With PBE+D3(BJ), we obtain for a sheet of In₂SeS (Cm, no. 8) (2L) a theoretical smallest direct gap of 1.278 eV.
With HSE06@PBE, we obtain for the (110) surface of beta-platinous iodide (P2₁/c, no. 14) (10.3 Å thick film) a theoretical smallest direct gap of 0.988 eV.
Calculations on the (101̄0) surface of K₂GeF₆ (potassium germanium fluoride) (P3̄m1, no. 164) (4.9 Å thick film) with HSE06@PBE yield a theoretical smallest direct gap of 8.089 eV.
Calculations on the lithium tin nitride Li₂SnN₂ (P3̄m1, no. 164) with HSE06 yield a theoretical smallest direct gap of 3.453 eV.
Calculations on the (001) surface of ferruccite (sodium borofluoride) (Cmcm, no. 63) (3.4 Å thick film) with PBEsol yield a theoretical smallest direct gap of 7.710 eV.
Calculations on a sheet of Mo3S4SeTe (Cm) (2 layers) with HSEsol yield a theoretical smallest direct gap of 1.555 eV.
Calculations on ZnTe (F-43m) with PBE yield a theoretical smallest direct gap of 1.768 eV. Experimentally, it has a band gap of 2.26 eV (298 K).
With HSE06, we obtain for the tin silicide SnSi₃ (R3m, no. 160) a theoretical smallest direct gap of 0.907 eV.
Calculations on the (100) surface of Ga₂Al₃P₃As₂ (Imm2, no. 44) (7.9 Å thick film) with PBE yield a theoretical smallest direct gap of 1.320 eV.
With HSE06, we obtain for the (100) surface of chalcostibite CuSbS2 (Pnma) (6.0 Å film) (remark: doubtful: the step to a band edge, which was taken from another method's bands, may not hold here) a theoretical smallest direct gap of 0.845 eV. In the lab, bulk CuSbS2 (Pnma) shows a smallest direct gap of 1.45 eV (powder, diffuse reflectance).
Calculations on the (10-10) surface of wurtzite GaAs (P63mc) (3.4 Å film) with RPBE+D3 yield a theoretical smallest direct gap of 2.225 eV. Experiment gives bulk GaAs (zincblende, F-43m) a band gap of 1.4 eV.
With PBEsol, we obtain for MgSiN2 (R-3m) a theoretical smallest direct gap of 5.144 eV. In the lab, MgSiN2 (Pna21) shows a smallest direct gap of 6.35 eV (film, optical transmittance).
Calculations on Sn₃SSe₅ (Cm, no. 8) with HSE06 yield a theoretical smallest direct gap of 1.461 eV. Experimentally, Sn3SSe5 (alloy, P-3m1) has an optical gap of 1.41 eV (300 K, piezoreflectance).
With LDA, we obtain for a (110) film of HgTe (mercury(II) telluride) (ca. 7 Å thick, outermost tellurium exchanged for sulfur) a theoretical smallest direct gap of 0.493 eV.
Calculations on Mg₂SnSiN₄ (I4̄, no. 82) with HSE06@PBE yield a theoretical smallest direct gap of 3.516 eV.
With PBE, we obtain for the (101̄0) surface of Pb₂SSe (R3̄m, no. 166) (6.1 Å thick film) (remark: doubtful: the gap is so narrow that the bands may be crossed or inverted) a theoretical smallest direct gap of 0.299 eV. As measured, bulk PbS0.5Se0.5 (alloy, Fm-3m) has a band gap of 0.33 eV (300 K).
With HSE06@PBE, we obtain for the (110) surface of Li₂O (dilithium oxide) (Fm3̄m, no. 225) (13.1 Å thick film) a theoretical smallest direct gap of 4.860 eV.
Calculations on the (010) surface of Cd₃Se₂S (Cmc2₁, no. 36) (11.0 Å thick film) with HSE06@PBE yield a theoretical smallest direct gap of 2.042 eV.
With PBE, we obtain for the (110) surface of tin germanide SnGe (F4̄3m, no. 216) (8.8 Å film with H-terminated surfaces) a theoretical smallest direct gap of 0.543 eV.
Calculations on the (110) surface of NaLiSiH₆ (F4̄3m, no. 216) (5.0 Å thick film) with rSCAN yield a theoretical smallest direct gap of 2.742 eV.
With PBE+D3(BJ), we obtain for Bi₂Sb₂S₃Te₂Se (Cm, no. 8) a theoretical smallest direct gap of 0.537 eV.
Calculations on the (100) surface of Cd₂SeTe (Pmn2₁, no. 31) (6.7 Å thick film) with PBE0@PBE yield a theoretical smallest direct gap of 3.135 eV.
Calculations on the (110) surface of Mg₂Si (dimagnesium silicide) (Fm3̄m, no. 225) (11.2 Å thick film) with PBE yield a theoretical smallest direct gap of 0.428 eV. In experiments on bulk Mg2Si (Fm-3m), the smallest direct gap is 2.17 eV.
Calculations on a sheet of BiSbSeTe₂ (C2/m, no. 12) (2L) with HSE06 yield a theoretical smallest direct gap of 0.743 eV.